[GGA-PBEsol] CdZn3O4 [R3m], -0.8% biaxial strain in the (11-20) plane: strain energy per atom = 0.945 meV atom⁻¹, mean biaxial stress (tension positive) = -1.472 GPa
[PET-MAD-S 1.6 (machine-learned potential)] HfPdGe [No. 186]: formation energy per atom = -0.78 eV/atom
[DFT-LDA] LaNi3Cu2 [No. 191], biaxial ε∥ = +2.4%, (0001) plane: DOS within ~0.2 eV of EF = 0.570 states/eV per atom
[MS0] SrNi2Si2 [No. 139], biaxial ε∥ = -2.4%, (001) plane: theoretical E_gap = 0.00 eV
[evGW0@r²SCAN] PbSi5C6 [No. 157]: theoretical E_gap = 2.82 eV
[GGA-PBEsol] BaCa2Mg [No. 123]: ρ(300 K) = 57.7 μΩ-cm
[HISS] Ni4Mg3In5 [P-43m]: DOS within ~0.4 eV of EF = 0.393 states/eV per atom
[HSEsol] Hg3S2Se [No. 36]: theoretical lowest direct band-gap energy E_dir = 0.170 eV
[HSE] TiTa2Mo [No. 71]: atomic volume = 17.1 Å3/atom
[DFT-LDA] AlSiP [No. 160], biaxial ε∥ = +2.25%, (11-20) plane: atomic volume = 20.9 Å3/atom
[PET-OMAD-S+D3(BJ) (machine-learned potential)] Al2BAs3 [No. 119], biaxial ε∥ = +1.5%, (001) plane: Tr(κL)/3 at 300 K = 36.99 W/mK, phonon thermal conductivity κph in the plane normal to c at 300 K = 43.52 W/mK, Tr(κL)/3 at 300 K with zero isotopic mass variance = 37.30 W/mK
[PET-OMat-S (machine-learned potential)] TaWZr2C4 [No. 25]: B0 = 233 GPa
[r²SCANh] InSb [No. 136]: theoretical E_gap = 0.49 eV [lab value: InSb (ZnS type, F-43m): band gap 0.17 eV (298 K)]
[SevenNet-l3i5 (machine-learned potential)] Nb5Mo3 [No. 123], biaxial ε∥ = -1%, (100) plane: lowest optical phonon frequency at Γ (imaginary shown as negative) = 49.07 cm^-1
[CHGNet 0.3.0 (machine-learned potential)] FeCo2Sb [No. 139]: lowest optical phonon frequency at Γ (imaginary shown as negative) = -29.81 cm^-1
[GLLB-SC] NiAs-type BaO [No. 194], biaxial ε∥ = -1%, (11-20) plane: theoretical E_gap = 5.31 eV [lab value: unstrained BaO (phase not stated): band gap 3.8 eV (123 to 303 K)]
[BEEF-vdW] Ga5As4Sb [No. 160]: theoretical E_gap = 0.00 eV
[r²SCAN] LuSc3N2O3 [Cm]: effective mass of electrons = 1.12 m₀
[r²SCAN] BeHF [I212121]: atomic volume = 10.4 Å3/atom
[r²SCAN] VRuAgZn [F-43m]: formation energy per atom = 0.09 eV/atom
[HSEsol] CsCl-type PdLi [Pm-3m]: DOS within ~0.2 eV of EF = 0.186 states/eV per atom, mean Fermi velocity ⟨vF⟩ = 11.52 10⁵ m/s
[optB88-vdW] LaRu2SiAs [No. 107], biaxial ε∥ = +0.5%, (001) plane: DOS within ~0.2 eV of EF = 0.434 states/eV per atom, strain energy per atom = 0.763 meV atom⁻¹, mean biaxial stress (tension positive) = 1.378 GPa
[HSE] ZrSiGe2O8 [No. 71], under 5 GPa pressure: theoretical E_gap = 4.55 eV
[DFT-LDA] Al2SeSI2 [No. 2] (remark: doubtful: it relaxed to a cell whose proportions differ from the given one's by over 8%): harmonic mean of the directional hole effective masses = 0.728 m₀, VRH shear modulus G = 7.99 GPa, VRH Young's modulus = 20.58 GPa, Voigt-Reuss-Hill Poisson ratio ν_VRH = 0.287
[PET-OMAD-S+D3(BJ) (machine-learned potential)] TiSnO4 [No. 119], biaxial ε∥ = +4.5%, (001) plane: atomic volume = 12.9 Å3/atom
[TASK] MgBePH [No. 156]: harmonic mean of the directional hole effective masses = 0.527 m₀
[r²SCAN] Pd4CuGaP [No. 123]: formation energy per atom = -0.49 eV/atom
[r²SCAN] BaCaF2 [No. 166]: formation energy per atom = -3.12 eV/atom
[optB88-vdW] Ti3MoNi2 [No. 123]: DOS within ~0.4 eV of EF = 1.119 states/eV per atom
[r²SCAN] LiAg2NbSe3S [Cm]: theoretical E_gap = 1.48 eV
[HSE] ScAl4N5 [No. 119]: theoretical lowest direct band-gap energy E_dir = 3.828 eV [lab value: Al0.8Sc0.2N (alloy, P63mc): band gap 5.0 eV (film, absorption edge from spectroscopic ellipsometry)]
[HSE06+BSE] SrSnV2O8 [No. 164], biaxial ε∥ = -1.5%, (11-20) plane: exciton binding energy (lowest direct state) = 1.745 eV, lowest dipole-allowed exciton energy = 3.812 eV, index of refraction at 589 nm (excitons included) = 1.961